DFT results

We ran DFT-PBE on the ruthenium niobium nitride RuNbN$_{2}$ (space group P4/mmm, No. 123) (under 3 GPa pressure) and found that its volume is 10.3 Å^3/atom.
We ran DFT-PBEsol on the strontium hafnium oxide SrHfO$_{3}$ (space group Amm2, No. 38) and found that its volume is 13.8 Å^3/atom.
We ran MACE-MPA-0 (machine-learned potential) on BaSr$_{2}$Ge$_{3}$O$_{9}$ (space group P4/mmm, No. 123) and found that its volume is 11.8 Å^3/atom.
We ran PET-OMat-S+D3(BJ) (machine-learned potential) on the sodium platinum hydride Na$_{2}$PtH$_{6}$ (space group Fm$\bar{3}$m, No. 225) (+3% (001) biaxial strain) and found that its volume is 10.4 Å^3/atom.
When WNb (space group Pm-3m) (at 4 GPa) is calculated with DFT-PBEsol, the volume is 16.2 Å^3/atom.
When SiO$_{2}$ (space group P6$_{2}$22, No. 180) (-1.5% (10$\bar{1}$0) biaxial strain) is calculated with DFT-PBE, the volume is 13.8 Å^3/atom. Measurements on unstrained SiO2 (P6222) find a volume of 13.23 Å³/atom (diffraction).
When Cd$_{2}$SnS$_{2}$Te (space group Imm2, No. 44) is calculated with AM05, the volume is 23.7 Å^3/atom.
When MgZr$_{2}$As$_{3}$Cl (space group P4/mmm, No. 123) is calculated with MACE-MPA-0 (machine-learned potential), the volume is 22.3 Å^3/atom.
When rhombohedral Bi2Se3 (space group R-3m) (at 6 GPa) is calculated with PBE+D3, the volume is 26.3 Å^3/atom. As measured, Bi2Se3 (R-3m) at ambient pressure has a volume of 28.38 Å³/atom (diffraction).
We ran PET-MAD-S 1.6 (machine-learned potential) on the lead tin titanium oxide Pb$_{2}$SnTiO$_{6}$ (space group I4/m, No. 87) (+2% (100) biaxial strain) and found that its volume is 13.1 Å^3/atom.
When zircon-type ZrSiO$_{4}$ (+0.5% (100) biaxial strain) is calculated with PET-OMAD-S (machine-learned potential), the volume is 11.0 Å^3/atom. Experimentally, unstrained ZrSiO4 (I41/amd) has a volume of 10.99 Å³/atom (diffraction).
We ran DFT-PBE on Sn$_{3}$Ge$_{3}$Si$_{2}$ (space group P3m1, No. 156) and found that its volume is 27.3 Å^3/atom.